First-principles data

Compound & Symmetry & Functional & Remark & Volume per atom [Å3/atom] & experiment \\
\hline
Hf₃MoN₂ & C2 & PET-OMAD-S (machine-learned potential) & - & 14.3 & - \\
lautite (AsCuS) & - & PET-OMAD-S (machine-learned potential) & - & 18.9 & volume 19.37 Å³/atom (diffraction) \\
AlFe & Pm3̄m & DFT-PBEsol & - & 11.5 & volume 12.32 Å³/atom (diffraction) \\
GeSiTi & F222 & DFT-r2SCAN & - & 14.9 & - \\
AsPS₃Y₄ & P6̄m2 & PET-OMat-S (machine-learned potential) & - & 25.2 & - \\
CoNiO₆Ti₂ & R3 & rigid-ion Morse (force field) & not the ground state & 10.5 & - \\
ordered Cd₀.₇₅Zn₀.₂₅Te₀.₂₅Se₀.₇₅ & Amm2 & PET-OMAD-S+D3(BJ) (machine-learned potential) & - & 27.1 & - \\
MnZn & Pm3̄m & PET-OMat-S (machine-learned potential) & - & 13.6 & volume 14.47 Å³/atom (diffraction) \\
S₂SeZr & Pm & PET-OMAD-S+D3(BJ) (machine-learned potential) & - & 20.2 & - \\
HfRu & R3̄m & DFT-PBEsol & - & 16.4 & HfRu (Pm-3m): volume 16.77 Å³/atom (diffraction) \\
AlHf₂ORbS₅ & Amm2 & DFT-PBE & - & 23.2 & - \\
CoIrSb₂Ti₂ & P4̄m2 & PET-OMat-S (machine-learned potential) & - & 18.4 & - \\
Ba₂LaNbO₆ & C2/m & SevenNet-l3i5+D3(BJ) (machine-learned potential) & - & 16.4 & volume 16.10 Å³/atom (diffraction) \\
ScBiO3 & R3c & MACE-MPA-0 (machine-learned potential) & - & 14.2 & ScBiO3 (C2): volume 13.73 Å³/atom (diffraction) \\
ordered GeS₀.₅Se₀.₂₅Te₀.₂₅ & Pm & rVV10 & - & 25.0 & - \\
CoMnNi₂ & F4̄3m & MACE-MPA-0 (machine-learned potential) & - & 11.4 & - \\